DFT results

According to r²SCAN, tetragonal Na2BaSiSe4 (I-42m, tetragonal) has a heat of formation of -1.4 eV per atom.

At the GGA-PBEsol level, hexagonal intermetallic Y3PdIn5 (P-62m, hexagonal) shows a heat of formation of -0.7 eV per atom.

At the r²SCAN level, tetragonal iron cobalt palladium arsenide FeCoPd2As2 (P-4m2, tetragonal) (remark: doubtful) shows an average DOS within approximately ±0.4 eV of the Fermi level of 0.442 states/eV per atom, a spin polarization near EF of -22.21 %, a VRH shear modulus G of 30.53 GPa, a modulus of elasticity (Hill average) of 85.32 GPa, a C11 of 187.3 GPa and a C12 of 98.66 GPa.

At the BEEF-vdW level, trigonal RaAs2O6 (P-31m, trigonal) shows a hole eff. mass (directional harmonic avg.) of 2.403 m₀.

At the HSE level, monoclinic Ag2CdSiS3Se (Cm, monoclinic) shows an average volume per atom of 23 Å^3/atom.

According to r2SCAN+SOC, the (10-10) surface of hexagonal titanium niobium germanide TiNbGe (P-62m, hexagonal) (5.9 Å thin film) has an average DOS within approximately ±0.2 eV of the Fermi level of 1.163 states/eV per atom.

According to r2SCAN0, AuSiAs (P1) has a calculated width of the largest electronic gap close to EF of 1.624 eV and a calculated energy gap between occupied and unoccupied states of 1.624 eV.

At the GGA-PBEsol level, a neutral Au-on-Ga antisite (Au_Ga) (5-fold site) in tetragonal barium gold gallium germanide Ba2AuGa3Ge4 (P-4m2, tetragonal) (periodic cell with 40 atoms) shows an average DOS within approximately ±0.4 eV of the Fermi level of 0.327 states/eV per atom.

According to r²SCAN, triclinic Ir2Cu2S5O (P1, triclinic) has a calculated band gap of 0.0 eV.

At the DFT-LDA level, the (1 1 0) surface of tetragonal tantalum tungsten silicide TaWSi4 (P4/mmm, tetragonal) (11.4 Å thin film) shows a calculated band gap of 0.0 eV.

At the HSE level, the (10-10) surface of trigonal Sc3As2S (P-3m1, trigonal) (9.8 Å thin film) (remark: doubtful: it includes the strain energy of another functional's geometry) shows a γ_surf of 1.9 J/m².

According to r²SCAN, the (1 0 0) surface of orthorhombic NaAgN2O4 (Fdd2, orthorhombic) (9.6 Å thin film) (remark: doubtful: it includes the strain energy of another functional's geometry) has a γ_surf of 0.2 J/m².

At the GGA-PBEsol level, the (1 0 0) surface of tetragonal calcium nickel ruthenium germanide CaNiRuGe2 (I-4m2, tetragonal) (6.0 Å thin film) shows an average DOS within approximately ±0.2 eV of the Fermi level of 0.714 states/eV per atom.

At the GGA-PBEsol level, Zr3Rh2PdAlIn2 (Amm2) shows a heat of formation of -0.7 eV per atom.

At the r2SCAN+rVV10 level, As at the Ge position (As_Ge) in tetragonal strontium ruthenium germanide SrRu2Ge2 (I4/mmm, tetragonal) (substitution level 1/10) (remark: doubtful: it includes the strain energy of another functional's geometry) shows an energy of substitution of -0.6 eV.

According to DD-r2SCANH, a neutral vacancy on the S sublattice (V_S) (site 5 of 5) in rhombohedral cadmium sulfide (R3m, rhombohedral) (periodic cell with 40 atoms) has a calculated width of the largest electronic gap close to EF of 2.286 eV and a calculated energy gap between occupied and unoccupied states of 2.286 eV. Measurements on undoped CdS (phase not stated) find a band gap of 2.42 eV (direct, bulk).

At the HSE level, Co at the Al position (Co_Al) (site 1 of 3) in hexagonal scandium aluminum nitride ScAl2N3 (P-6m2, hexagonal) (substitution level 1/12) shows an a-axis lattice constant of 3.471 angstrom, a c of 12.64 angstrom, an average distance from the dopant site to its 5 nearest neighbors of 2.001 angstrom and a relative change in volume per atom of 0.038 %.

According to r²SCAN, monoclinic Zn3Se2Te (Cc, monoclinic) has a hole eff. mass (directional harmonic avg.) of 0.300 m₀.

At the EAM (force field) level, monoclinic intermetallic Zr2Ni7 (C2/m, monoclinic) shows an average volume per atom of 12 Å^3/atom. Measurements on it find a volume of 12.76 Å³/atom (diffraction).

According to r²SCAN, P at the C position (P_C) (site 4 of 5) in trigonal germanium carbide (P3m1, trigonal) (substitution level 1/15) has an energy of substitution of 2.0 eV.

At the DFT-LDA level, Cu at the Ni position (Cu_Ni) (9-fold site) in trigonal intermetallic MgScNi (P31m, trigonal) (substitution level 1/9) (remark: doubtful: it includes the strain energy of another functional's geometry) shows an energy of substitution of 0.4 eV.

At the SG4 level, a sheet of Zr2Pt3Se10 (C2/m) (1 layer) (remark: doubtful: it includes the strain energy of another functional's geometry) shows a heat of formation of -0.7 eV per atom.

At the MGGAC level, the (11-20) surface of Ca2AuO2Br (R-3m) (7.5 Å film) shows an electron affinity of 1.6 eV.

According to GGA-PBEsol, the (1 1 0) surface of tetragonal hafnium vanadium nitride Hf4VN4 (I4/m, tetragonal) (9.8 Å thin film) has an average DOS within approximately ±0.2 eV of the Fermi level of 0.476 states/eV per atom.

At the DFT-LDA level, the (1 1 0) surface of orthorhombic titanium sulfide Ti3S (Cmcm, orthorhombic) (9.4 Å thin film) (remark: doubtful: it includes the strain energy of another functional's geometry) shows a γ_surf of 2.4 J/m².

According to r²SCAN, Ag substituting for Ir (site 2 of 2) in WFeIr6 (P4/mmm) (1 in 24) has an average DOS within approximately ±0.4 eV of the Fermi level of 0.591 states/eV per atom, a cell spin magnetic moment of 0.000 Bohr magnetons and a largest on-site spin moment of 3.441 Bohr magnetons.

According to r2SCAN+D3(BJ), a two-dimensional crystal of monoclinic InSbSTe2 (Pm, monoclinic) (2 ML) (remark: doubtful) has an electron affinity of 5.4 eV.

According to TASK, the (0001) surface of 9R lithium (R-3m, rhombohedral) (7.4 Å thin film) has a WF of 3.3 eV. Experiment gives Li (phase not stated) a work function of 2.9 eV (relatively uncertain value, field emission).

At the GGA-PBEsol level, a neutral vacancy on the F sublattice (V_F) in cubic cesium potassium molybdenum fluoride Cs2KMoF6 (Fm-3m, cubic) (periodic cell with 30 atoms) shows a cell spin magnetic moment of 10 Bohr magnetons and a largest on-site spin moment of 2.109 Bohr magnetons.

At the HISS level, tetragonal intermetallic Pt5PdCu4 (P4/mmm, tetragonal) shows a calculated band gap of 0.0 eV.

According to r2SCAN+D3(BJ), monoclinic OsHBr6 (C2/m, monoclinic) has a largest on-site spin moment of 1.916 Bohr magnetons.

According to DFT-LDA, HgInCl (I4/mmm) has an average DOS within approximately ±0.4 eV of the Fermi level of 0.102 states/eV per atom.